Simulation summary

Task: estimate the r2SCAN with HSE06 band edges result for V on Te's site in K2TeO3 in P-3 (in the growth that favours it most).
Answer: defect formation enthalpy with the Fermi energy at midgap 0.91 eV

Task: estimate the r2SCAN+SOC result for barium zinc manganese selenide (BaZnMnSe3) in Cmcm.
Answer: magneto-crystalline anisotropy energy density K_MCA 0.017 MJ/m³ and magnetocrystalline anisotropy (MCA) 0.015 meV per magnetic atom

Q: What does r²SCAN give for Ir-193 Moessbauer spectrometry of magnesium nickel iridium boride (Mg3Ni2Ir3B) in P-62m?
A: The quadrupole splitting (QS) at the Ir site is 1.32 mm/s, the electric field gradient V_zz at Ir is 7.60 ×10²¹ V/m² and the electric field gradient asymmetry η at the iridium nucleus is 0.90.

Q: What does r²SCAN give for CaNiIrSi2 in I-4m2?
A: The electric field gradient V_zz at Ir is -8.40 ×10²¹ V/m², the electric field gradient asymmetry η at the iridium nucleus is 0.02, the Ir quadrupolar coupling constant C_Q (absolute value) is 166 MHz and the highest-frequency Ir NQR line is 82.9 MHz.

In the lab, AgGaSe2 (I-42d) shows a band gap of 1.76 eV (powder, room-temperature reflectance).
Task: estimate the GW (G₀W₀@r2SCAN) result for chalcopyrite silver selenogallate in I-42d.
Answer: calculated band gap 1.66 eV

Task: estimate the r2SCAN+SOC result for intermetallic Zr2CoAl3 in R-3m.
Answer: local orbital moment on Zr with [0.50 1 −0.22] as the spin quantisation axis -0.005 Bohr magnetons and local orbital moment on Co with [0.50 1 −0.22] as the spin quantisation axis 0.081 Bohr magnetons

Task: estimate the r2SCAN with HSE06 band edges result for Sb incorporated on the Sn sublattice in SrSn(PO4)2 in C2/c (at the allowed chemical potentials that minimize its formation energy).
Answer: E_f(q = 0, E_F = E_VBM) 1.16 eV

Task: estimate the r2SCAN+rVV10 result for Ir-193 Moessbauer spectrometry of intermetallic IrPdBi6 in R-3.
Answer: quadrupole splitting (QS) at the Ir site -0.74 mm/s, electric field gradient V_zz at Ir -4.79 ×10²¹ V/m² and electric field gradient asymmetry η at the iridium nucleus 0.00

Task: estimate the r²SCAN result for intermetallic ZrFe4Al in F-43m.
Answer: real part ε_1 of the complex permittivity for 633 nm light 0.64

Q: What does HSE06+SOC give for CB electrons in half-Heusler FeTiTe?
A: The S at carrier concentration 1e+18 cm⁻³ and T = 600 K is -884 uV/K, the S at carrier concentration 1e+19 cm⁻³ and T = 600 K is -686 uV/K, the S at carrier concentration 1e+20 cm⁻³ and T = 600 K is -487 uV/K and the S at carrier concentration 1e+21 cm⁻³ and T = 600 K is -290 uV/K.

Q: What does r2SCAN+SOC give for NiRuRhIr in R3m?
A: The orbital moment per Ru atom (M ∥ c) is 0.006 Bohr magnetons, the orbital moment per Rh atom (M ∥ c) is 0.010 Bohr magnetons, the orbital moment per Ir atom (M ∥ c) is 0.002 Bohr magnetons and the m_orb(Ni) for M ∥ a is 0.034 Bohr magnetons.

Q: What does r²SCAN give for intermetallic Zr2PtAl2 in P4/mbm?
A: The electric field gradient asymmetry η at the aluminum nucleus is 0.20.

Q: What does r2SCAN+SOC give for Zr2Mn2Si2C in C2/m?
A: The local orbital moment on Zr with [1 0 0.84] as the spin quantisation axis is -0.002 Bohr magnetons, the local orbital moment on Mn with [1 0 0.84] as the spin quantisation axis is 0.024 Bohr magnetons, the local orbital moment on Zr with [0.04 0 1] as the spin quantisation axis is -0.002 Bohr magnetons and the local orbital moment on Mn with [0.04 0 1] as the spin quantisation axis is 0.012 Bohr magnetons.

Q: What does r²SCAN give for C in an interstitial position in glassy Si3N4 (site-averaged, E_F at VBM, referenced to graphite) (remark: the same calculation in HSE06 failed its lab check in oxides; a learned potential made the glass)?
A: The E_f (q = +2) is 1.85 eV, the E_f (q = +1) is 2.28 eV, the E_f (q = 0) is 3.01 eV, the E_f (q = -1) is 4.99 eV and the E_f (q = -2) is 6.81 eV.

Q: What does r²SCAN give for Ag2RhV2Se6 in P-1?
A: The hole mass 5° off [110] is 0.33 m0, the hole mass 16° off [1−10] is 1.5 m0 and the valence-band hole effective mass at an angle of 9° to c is 3.2 m0.

Q: What does r²SCAN give for intermetallic CoPt4 in R-3m?
A: The electric field gradient V_zz at Co is 1.24 ×10²¹ V/m², the Co quadrupolar coupling constant C_Q (absolute value) is 12.6 MHz and the highest-frequency Co NQR line is 2.69 MHz.